We ran MACE-MPA-0 (machine-learned potential) on Ga3Al2N4P in No. 160 (under an applied pressure of 3 GPa) and found that its cell volume per atom is 12 Å³ per atom.
When InAl5AsSb5 in P3m1 is calculated with r²SCAN, the E_form is -0.3 eV per atom.
When B6NP4As in No. 156 is calculated with r²SCAN, the cell volume per atom is 11 Å³ per atom.
We ran r²SCAN on Ag6Si2O7 in P2/c and found that its cell volume per atom is 13 Å³ per atom. As measured, it has a volume of 13.57 Å³/atom (diffraction).
When Li3AsO4 in No. 218 (biaxial ε_∥ = +1.5%, (001) plane) is calculated with PBE0-1/3, the calculated band gap is 7.5 eV.
When InAl4P2As3 in No. 119 is calculated with SevenNet-0 (machine-learned potential), the cell volume per atom is 23 Å³ per atom.
When Nb2CrAg in No. 123 is calculated with AM05, the D(E) averaged from about 0.2 eV below to about 0.2 eV above E_F is 1.095 states/eV per atom and the average Fermi velocity is 2.487 10⁵ m/s.
When CaYLi2Sn2 in No. 164 is calculated with vdW-DF2 (remark: doubtful: it includes the strain energy of another functional's geometry), the E_form is -0.6 eV per atom.
When ZrSi3 in No. 221 is calculated with PBEsol+SOC, the D(E) averaged from about 0.4 eV below to about 0.4 eV above E_F is 0.501 states/eV per atom.
We ran GGA-PBEsol on Ta4AlSn in I422 and found that its calculated band gap is 0.0 eV.
When ScIn2Al2As5 in No. 160 is calculated with PET-OMAD-S (machine-learned potential) (remark: without LO-TO splitting), the highest phonon wavenumber at q = 0 (without LO–TO splitting) is 356 1/cm.
When Mg2GdAu in No. 139 is calculated with PBEsol+SOC, the total magnetic moment per atom is 0.0 μ_B/atom.
We ran HSE06+D3 on SiCl2F3At in Cmce (at 0.5 GPa) (remark: doubtful: the cell isn't fully relaxed) and found that its calculated min. direct gap is 3.514 eV and its hole effective mass (harmonic mean over directions) is 1.237 m_0.
We ran SOGGA on Cu2Ni2TeO6 in No. 12 (remark: doubtful: it includes the strain energy of another functional's geometry) and found that its E_form is -0.7 eV per atom.
When MoRh3Al2 in No. 123 is calculated with HSE (remark: doubtful: the average over energy may be far from the value at the Fermi level itself, and can even change the other way), the D(E) averaged from about 0.2 eV below to about 0.2 eV above E_F is 0.188 states/eV per atom.
When InAl3Se4 in No. 186 is calculated with HSE06+D3(BJ), the calculated band gap is 1.8 eV.
We ran MS0 on Cu2GeS3 in No. 8 (chemically ordered, Cm) and found that its D(E) averaged from about 0.4 eV below to about 0.4 eV above E_F is 0.326 states/eV per atom.
We ran r²SCAN+rVV10 on Sc6SnGeS4 in No. 12 and found that its D(E) averaged from about 0.4 eV below to about 0.4 eV above E_F is 0.503 states/eV per atom.
We ran GGA-PBEsol on SrTiV2O8 in C2/m and found that its hole effective mass (harmonic mean over directions) is 2.145 m_0 and its ΔE relative to P-3m1 is -9.92 meV per atom.
We ran SevenNet-0 (machine-learned potential) on Ba2TiSnS6 in No. 99 (remark: doubtful: it relaxed to a cell whose proportions differ from the given one's by over 8%) and found that its wavenumber of the lowest-lying optical phonon at the Brillouin zone centre (negative if imaginary) is 51.03 1/cm.
When BaSrNiSbO6 in No. 216 is calculated with GGA-PBEsol, the cell volume per atom is 12 Å³ per atom.
When Ag5FI4 in No. 139 is calculated with GFN1-xTB (tight binding), the wavenumber of the lowest-lying optical phonon at the Brillouin zone centre (negative if imaginary) is -73.66 1/cm.
When FeRhPt4 in No. 38 is calculated with SCAN, the D(E) averaged from about 0.2 eV below to about 0.2 eV above E_F is 0.965 states/eV per atom, the DOS spin polarization near E_F is -3.94 % and the highest spin moment of any atom is 3.486 μ_B.
We ran HSE on WMoRuCo5 in C2 (-0.8% uniaxial strain along [010]) and found that its D(E) averaged from about 0.4 eV below to about 0.4 eV above E_F is 0.464 states/eV per atom, its E_strained − E_unstrained is 1.049 meV per atom and its longitudinal stress in uniaxial tension (+) or compression (−) is -3.602 GPa.